compound, symmetry, system, functional, remark, result, expt.
monoclinic ordered Ta0.5Nb0.5P(010) slab, No. 7, film 4.7 angstroms in thickness, HSE06, -, WF 4.6 eV, -
SbSeI, Pnma, -, PBE+D3, -, cell volume per atom 34 Å^3/atom, volume = 31.15 Å³/atom (diffraction)
hexagonal ordered Mg0.5Zn0.5O(11-20) slab, No. 187, film 8.8 angstroms in thickness, rigid-ion Morse (force field), -, surface energy 1.2 J m-2, -
monoclinic LaLuY2O6, No. 6, -, vdW-DF, -, calculated band gap E_g 4.1 eV, -
hcp copper(0001) slab, No. 194, film 8.4 angstroms in thickness, vdW-DF-cx, -, electronic density of states near the Fermi level (within about 0.2 eV) 0.365 states/eV per atom, -
rhombohedral Hf5SiN8, No. 166, -, SevenNet-l3i5 (machine-learned potential), -, cell volume per atom 12 Å^3/atom, -
monoclinic MnFeAl2F10, No. 12, -, PBE, -, E_form -2.9 eV/atom, -
tetragonal SrLaGaO4 (strontium lanthanum gallate), No. 107, "neutral Sr antisite on the La site, supercell size: 35 atoms, reference: pure elements", MACE-MPA-0 (machine-learned potential), -, E_f 2.3 eV, -
orthorhombic RuIn2, No. 70, "neutral vacant In site, 24-atom host supercell", r2SCAN, -, electronic density of states near the Fermi level (within about 0.4 eV) 0.710 states/eV per atom, -
cubic Sr2MgReO6, No. 225, "neutral vacant Mg site, supercell size: 40 atoms, reference: pure elements", PBEsol, doubtful: it includes the strain energy of another functional's geometry, E_f 4.4 eV, -
trigonal InAlAsP(11-20) slab, No. 156, film 4.1 angstroms in thickness, PBE, -, surface energy 0.5 J m-2, -
rhombohedral CdSiSeTe2, No. 160, "isolated sheet, 1-layer", rev-vdW-DF2, -, cleavage energy E_cl 0.3 J m-2, -
cubic MgLiSn(110) slab, No. 216, film 4.5 angstroms in thickness, PET-MAD-S 1.6 (machine-learned potential), -, surface energy 0.5 J m-2, -
rhombohedral KO3Br(11-20) slab, No. 160, film 12.1 angstroms in thickness, PBE+D3(BJ), -, E_vac − E_CBM 2.5 eV, -
tetragonal ordered Hf0.5Zr0.5O2, No. 115, "Si substitutional on Zr, 1/4 substitution", PBE, -, "unit-cell edge length a 3.600 Å; lattice constant c 5.111 Å; ⟨d_NN⟩ (dopant site, 4-fold coordination) 1.704 Å; relative change in mean atomic volume -3.396 %", -
orthorhombic MgZnHF3(110) slab, No. 63, film 13.5 angstroms in thickness, PBEsol, -, surface energy 0.6 J m-2, -
trigonal HfSnSe4, No. 164, "neutral H interstitial, 24-atom host supercell", PBE+D3(BJ), -, calculated widest DOS gap near the Fermi level E_F 0.203 eV; calculated E_LUMO − E_HOMO 0.000 eV, -
orthorhombic Rb2Pd3Se4(010) slab, No. 70, film 8.5 angstroms in thickness, r2SCAN, -, mean nearest-neighbor separation 2.660 Å; film thickness (nucleus to nucleus) 6.983 Å; minimum atomic pair distance r_min 2.372 Å, -
trigonal ordered Ge0.75Sn0.25(10-10) slab, No. 164, "7.2 Å slab, dangling bonds saturated with H", PBE+D3(BJ), -, calculated band gap E_g 0.7 eV, -
orthorhombic ordered Ge0.5Si0.5O2, No. 20, "neutral vacant O site (site 1 of 2), 24-atom host supercell", PBE, -, calculated widest DOS gap near the Fermi level E_F 4.371 eV; calculated E_LUMO − E_HOMO 4.371 eV, -
tetragonal Ni2B (dinickel boride), No. 140, -, PBEsol, -, electronic density of states near the Fermi level (within about 0.2 eV) 0.607 states/eV per atom, -
NiSi (nickel monosilicide), -, "(001) surface slab, approximately 11 Å thick, with Ge on the outermost Si sites", LDA, -, WF 4.4 eV, -
trigonal HfSTe, No. 156, -, PBE+D3(BJ), -, E_form -1.2 eV/atom, -
trigonal WSSe, No. 164, "isolated sheet, 1-layer", optB88-vdW, doubtful, ionization potential 5.4 eV, -